DFT results

PBE gives alpha-quartz silicon dioxide (+2% biaxial strain in the (0001) plane, other dimensions held) a strain energy of 2.693 meV atom⁻¹ and an average in-plane stress (σxx + σyy)/2 (tensile > 0) of 1.575 GPa. MS2 gives F2 H1 Sb1 (space group P4/mmm) a ΔHf of -1.17 eV atom⁻¹. PBEsol gives TaNb3As2P2 (space group Cm) (-0.5% biaxial strain in the (001) plane) a volume of 16.2 Å^3/atom. PBE predicts that ordered Sc0.6In0.2Al0.2N (space group R3m) (-2% uniaxial strain along [1-100]) has a volume of 11.1 Å^3/atom. LDA predicts that LiNa2CuS2 (space group P-6m2) (remark: doubtful: it includes the strain energy of another functional's geometry) has a ΔHf of -1.03 eV atom⁻¹. LDA predicts that L10 NiFe (space group P4/mmm) has an isotropic aggregate VP of 6.635 km s⁻¹, a transverse wave speed cT in a polycrystalline solid of 3.583 km s⁻¹ and a Debye temperature from elastic wave velocities of 545.8 K. Experiment gives NiFe (alloy, Fm-3m) a Debye temperature of 419 K (from elastic constants, from low-temperature single-crystal elastic constants). PBEsol gives Ge3 Pb1 (space group P-6m2) (on the lattice of SnGe3) a mean NN distance of 2.478 angstrom and an average Pb-site bond length (4 nearest neighbors) of 2.685 angstrom. HSE06 gives a nanosheet of Cr3 Se4 (remark: doubtful: this k-mesh is coarse for a metal) a work function Φ of 5.49 eV. MACE-MPA-0 (machine-learned potential) gives Co3 Fe1 Si4 (space group R3) (remark: without LO-TO splitting) a highest-frequency Γ mode without LO–TO splitting of 411 cm^-1. HSE06 gives Au1 Na1 O8 Re2 (space group I-4) a calculated minimum direct band gap of 2.582 eV. WC gives Ag3 Au1 S2 (space group Ibam) (remark: doubtful: the gap is so narrow that the bands may be crossed or inverted) a calculated minimum direct band gap of 0.197 eV. RPBE gives Ag3 Au1 Sn4 (space group P2/m) a volume of 24.7 Å^3/atom.